We ran AM05 on Cu$_{3}$Mo in Pm$\bar{3}$m (lattice fixed to that of MoZn$_{3}$) and found that its magnetization M is 0.38 μB per atom. We ran SOGGA on AgEuSeF in P4/nmm (under uniaxial strain of +1% in the [110] direction) and found that its magnetization M is 1.74 μB per atom. We ran optB88-vdW on SnVS3Se in P3m1 and found that its magnetization M is 0.10 μB per atom. When Rb2VF4 in I4/mmm (+0.5% biaxial strain in the (001) plane) is calculated with r2SCAN+D3(BJ), the magnetization M is 0.00 μB per atom. We ran PBEsol on Fe$_{2}$Pb$_{2}$OS$_{2}$F$_{2}$ in I4/mmm (-1% (001) biaxial strain) and found that its magnetization M is 0.78 μB per atom. When Fe$_{10}$VMn in C2/m is calculated with MS-PBEl (remark: doubtful), the magnetization M is 1.78 μB per atom. We ran N12 on Hf2RuTiO8 in Cmmm (on the lattice of Hf2ZrTiO8) and found that its magnetization M is 0.17 μB per atom. We ran r2SCAN on YScCuNi in F-43m (on the lattice of YScIrNi) and found that its magnetization M is 0.00 μB per atom. When L12 TiCo3 in Pm-3m (-2.4% biaxial strain in the (110) plane) is calculated with LDA, the magnetization M is 0.10 μB per atom. We ran PBEsol on Cu$_{4}$NiCo$_{5}$La$_{2}$ in Cmmm and found that its magnetization M is 0.47 μB per atom. When NiTa$_{2}$O$_{6}$ (nickel tantalate) in P4$_{2}$/mnm is calculated with optB88-vdW, the magnetization M is 0.22 μB per atom. We ran r2SCAN+rVV10 on VTiS$_{2}$Te$_{2}$ in P$\bar{6}$m2 and found that its magnetization M is 0.20 μB per atom. We ran PBEsol on AlB2-type chromium diboride in P6/mmm and found that its magnetization M is 0.21 μB per atom. When FeCu$_{2}$Cl$_{4}$ in I$\bar{4}$2m is calculated with BEEF-vdW, the magnetization M is 0.00 μB per atom. We ran r2SCAN on Mn2InAl in P4/mmm (on the lattice of Mn2InGa) and found that its magnetization M is 1.73 μB per atom. We ran BLYP on IrCo$_{2}$Si$_{3}$ in P4/mmm (lattice fixed to that of Ru$_{2}$IrSi$_{3}$) and found that its magnetization M is 0.20 μB per atom. When Ga$_{2}$Ir$_{2}$Gd in I4/mmm (under uniaxial strain of -1% in the [001] direction) is calculated with MS-B86bl, the magnetization M is 1.44 μB per atom. We ran r2SCAN+rVV10 on MnCo$_{3}$Fe$_{2}$ in P4mm and found that its magnetization M is 2.41 μB per atom. We ran PBEsol on Mn$_{2}$La$_{2}$O$_{3}$Te$_{2}$ in I4/mmm and found that its magnetization M is 0.00 μB per atom. When Sn$_{3}$Co$_{6}$V$_{2}$Ti in Immm (P = 4 GPa) is calculated with r2SCAN+rVV10, the magnetization M is 0.67 μB per atom. When Co4S3OCl4 in P3m1 (on the lattice of Ir4S3OCl4) is calculated with r2SCAN+rVV10, the magnetization M is 0.50 μB per atom. We ran r2SCAN on FeNaO$_{6}$Br in P312 and found that its magnetization M is 0.22 μB per atom. We ran AM05 on full-Heusler Co$_{2}$MnSi and found that its magnetization M is 1.25 μB per atom. In the lab, it shows a saturation moment per atom of 1.235 μB (polycrystal, 4.2 K, magnetisation at 70 kOe). We ran r2SCAN on ZnCoMn$_{2}$ in P4mm (-1.5% (100) biaxial strain) and found that its magnetization M is 2.18 μB per atom. We ran MS1 on K2VI3F in Immm and found that its magnetization M is 0.43 μB per atom. When L21 AlCo$_{2}$Mn (-1.2% (111) biaxial strain) is calculated with r2SCAN+rVV10, the magnetization M is 1.02 μB per atom. Experiment gives unstrained AlCo2Mn (Fm-3m) a saturation moment per atom of 1.018 μB. When Pt$_{2}$FeMg in P4/mmm (-0.5% (001) biaxial strain) is calculated with r2SCAN+SOC, the magnetization M is 0.93 μB per atom. We ran HSE06 on Co$_{2}$IrTi$_{3}$ in P4/mmm and found that its magnetization M is 0.42 μB per atom. When Cu3Au-type Pt$_{3}$Cr (-1.5% (001) biaxial strain) is calculated with r2SCAN, the magnetization M is 0.74 μB per atom. Experimentally, unstrained Pt3Cr (Cu3Au type, Pm-3m) has a saturation moment per atom of 0.545 μB (0 K, ordered state). When Ni$_{5}$Fe in Cmmm is calculated with vdW-DF-C09, the magnetization M is 0.98 μB per atom. When FeMg$_{3}$O$_{4}$ in Pm$\bar{3}$m is calculated with r2SCAN+rVV10 (remark: not the ground state), the magnetization M is 0.00 μB per atom. When Zn$_{2}$RhCoHf$_{8}$ in I4/mmm is calculated with PBEsol, the magnetization M is 0.02 μB per atom.